{"formula": "TaNb3AsBi3", "sg": "Pmm2", "case": "+2.4% uniaxial strain along [010]", "xc": "r²SCAN", "volume [Å³/atom]": 21.8}
{"formula": "WP2", "sg": "Cmc21", "case": "-2% biaxial strain in the (001) plane", "experiment": "unstrained WP2 (Cmc21): volume 14.64 Å³/atom (diffraction)", "xc": "r²SCAN", "volume [Å³/atom]": 14.4}
{"formula": "ordered CaAuAs₀.₅P₀.₅", "sg": "P3m1, #156", "xc": "vdW-DF-cx", "volume [Å³/atom]": 21.2}
{"formula": "Ti2VWN2", "sg": "P4mm", "xc": "TM", "volume [Å³/atom]": 12.1}
{"formula": "Pd4InGaAl4", "sg": "C2/m", "case": "at 6 GPa", "xc": "HISS", "volume [Å³/atom]": 16.0}
{"formula": "ZnB₂O₄", "sg": "C2/c, #15", "xc": "r²SCAN+rVV10", "volume [Å³/atom]": 7.9}
{"formula": "Na₂O", "sg": "Pnma, #62", "experiment": "Na2O (Fm-3m): volume 14.25 Å³/atom (diffraction)", "xc": "MACE-MPA-0 (machine-learned potential)", "volume [Å³/atom]": 13.8}
{"formula": "TiRhBi", "sg": "F4̄3m, #216", "xc": "PET-OMAD-S (machine-learned potential)", "volume [Å³/atom]": 19.8}
{"formula": "AuAg₂", "sg": "Immm, #71", "xc": "r²SCAN", "volume [Å³/atom]": 17.4}
{"formula": "α-Sr₂CrO₄", "experiment": "Sr2CrO4 (Pna21): volume 14.80 Å³/atom (diffraction)", "xc": "r²SCAN", "volume [Å³/atom]": 12.9}
{"formula": "V₃Ta₂WC₆", "sg": "P4mm, #99", "xc": "r²SCAN", "volume [Å³/atom]": 10.1}
{"formula": "Nb₂B", "sg": "R3m, #160", "xc": "HISS", "volume [Å³/atom]": 14.0}
{"formula": "ordered Ta₀.₇₅Nb₁.₂₅Mo", "sg": "I4/mmm, #139", "xc": "HSE06", "volume [Å³/atom]": 17.0}
{"formula": "YSc₃Ag₄", "sg": "Im3̄m, #229", "xc": "PET-OMAD-S (machine-learned potential)", "volume [Å³/atom]": 20.3}
{"formula": "SrPb2Bi", "sg": "P4/mmm", "case": "-0.8% biaxial strain in the (110) plane", "xc": "HSE06", "volume [Å³/atom]": 31.5}
{"formula": "ordered In₁.₅Al₀.₅Se₃", "sg": "R3, #146", "xc": "r²SCAN+SOC", "volume [Å³/atom]": 24.4}
{"formula": "InGaBAs₃", "sg": "Imm2, #44", "xc": "LDA", "volume [Å³/atom]": 20.4}
{"formula": "KTaSe₂", "sg": "P6̄m2, #187", "xc": "LDA", "volume [Å³/atom]": 21.2}
{"formula": "RbTl₂CO₃F", "sg": "P2₁/m, #11", "xc": "r²SCAN", "volume [Å³/atom]": 18.6}
{"formula": "RbK₂InCl₄", "sg": "P2/m, #10", "case": "+1.5% biaxial strain in the (001) plane", "xc": "GGA-PBEsol", "volume [Å³/atom]": 32.0}
{"formula": "Zr₂CO", "sg": "R3̄m, #166", "case": "at 6 GPa", "xc": "r²SCAN+rVV10", "volume [Å³/atom]": 12.2}
{"formula": "ordered CuAlTeSe₀.₅S₀.₅", "sg": "P1, #1", "xc": "GGA-PBEsol", "volume [Å³/atom]": 22.9}
{"formula": "Cu₃Ge", "sg": "I4/mmm, #139", "xc": "MACE-MPA-0 (machine-learned potential)", "volume [Å³/atom]": 12.9}
{"formula": "ScHfCuZn", "sg": "P4mm, #99", "xc": "GGA-PBEsol", "volume [Å³/atom]": 17.0}
{"formula": "Cs₂AgBiBr₆", "sg": "Fm3̄m, #225", "case": "at 6 GPa", "xc": "LDA", "volume [Å³/atom]": 29.6}
{"formula": "Sr2AsBr", "sg": "R-3m", "case": "+1.2% biaxial strain in the (0001) plane", "xc": "r²SCAN", "volume [Å³/atom]": 33.7}
{"formula": "CuPt-ordered In₀.₅Al₀.₅P", "case": "at 1.5 GPa", "xc": "r²SCAN", "volume [Å³/atom]": 22.6}
{"formula": "ordered Pd₃In₁.₅Ga₀.₅Hf", "sg": "Cmmm, #65", "xc": "HSE12s", "volume [Å³/atom]": 17.3}
{"formula": "ZrCuSn", "sg": "P6₃mc, #186", "xc": "PET-OMAD-S (machine-learned potential)", "volume [Å³/atom]": 18.3}
{"formula": "GaS", "sg": "R-3m", "case": "-1.5% uniaxial strain along [0001]", "experiment": "unstrained GaS (P63/mmc): volume 21.57 Å³/atom (diffraction)", "xc": "PET-OMat-S+D3(BJ) (machine-learned potential)", "volume [Å³/atom]": 21.2}
{"formula": "Cd5OTe4", "sg": "I-4m2", "xc": "LDA", "volume [Å³/atom]": 28.4}
{"formula": "NiRhAl₂", "sg": "P3m1, #156", "xc": "r²SCAN", "volume [Å³/atom]": 13.5}